Computed values

Compound  Space group  System  Method  Result  measured
tetragonal TiAu<sub>2</sub>  P4/nmm  -  vdW-DF-C09  energy of formation -0.3 eV per atom  -
orthorhombic ordered TaW<sub>0.5</sub>Mo<sub>0.5</sub>P<sub>2</sub>  Amm2  -  DFT (PBEsol)  elastic Debye temperature 489.9 K  -
GdTaO4  P2/c  -  r2SCANh  calculated band gap 5.5 eV  -
rhombohedral Cs<sub>2</sub>PbSeSO<sub>8</sub>  R3m  -  MACE-MPA-0 (machine-learned potential)  highest zone-centre vibration of the computed cell 1062 cm⁻¹  -
epsilon-dititanium nitride  -  (110)-plane biaxial strain: -3%  MACE-MPA-0 (machine-learned potential)  volume 12 Å³ per atom  unstrained Ti2N (P42/mnm): volume = 12.37 Å³/atom (diffraction)
Mg2PtAg  Fm-3m  -  DFT (r2SCAN)  electron-phonon coupling constant λ 0.250; electrons' mean free path at 300 K 22.34 nm  -
Ga3PAsSb  Cm  -  DFT (r2SCAN)  density 5.069 g/cm³; mean distance to the nearest neighbour 2.432 Å; lattice constant a 21.13 Å; lattice constant b 4.072 Å; lattice constant c 7.055 Å; β of the conventional cell 109.4 °  -
hexagonal palladium(IV) oxide  P6<sub>3</sub>mc  -  rev-vdW-DF2  lowest optical phonon at the zone centre (negative if imaginary) 35.15 cm⁻¹; mean lattice thermal conductivity at 300 K 181.6 W/(m K); lattice thermal conductivity across the c axis at 300 K 270.8 W/(m K); mean lattice thermal conductivity at 300 K with a single isotope of each element 219.8 W/(m K)  -
InGaAlSb3  Cc  -  DFT (PBEsol)  calculated smallest direct gap 0.313 eV  -
TaN  Pm-3m  on the lattice of WN  hybrid DFT (HSE06)  calculated band gap 0.0 eV  unstrained TaN (ε, hexagonal, P-62m): band gap = 0 eV (a metal, no gap)
cubic Hf<sub>2</sub>IrCu  Fm-3m  using the Hf<sub>2</sub>FeCu cell parameters  DFT (PBEsol)  lowest optical phonon at the zone centre (negative if imaginary) 103.5 cm⁻¹  -
LiGeP  R3m  -  DFT (LDA)  bulk modulus 46 GPa  -
tetragonal Ag<sub>2</sub>MgSiO<sub>4</sub>  I-42m  -  DFT (r2SCAN)  hole mass (harmonic mean over directions) 2.586 m_e  -
cubic In<sub>4</sub>P<sub>3</sub>Te  Pm-3m  -  TM  density of states within about 0.4 eV of the Fermi level 0.338 states/eV per atom  -
orthorhombic ordered SrAuAs<sub>0.25</sub>P<sub>0.75</sub>  Imm2  -  DFT (PBEsol)  energy of formation -0.8 eV per atom  -
BePbCd2S4  I-42m  -  hybrid DFT (HSE06)  highest zone-centre vibration of the computed cell 482.7 cm⁻¹  -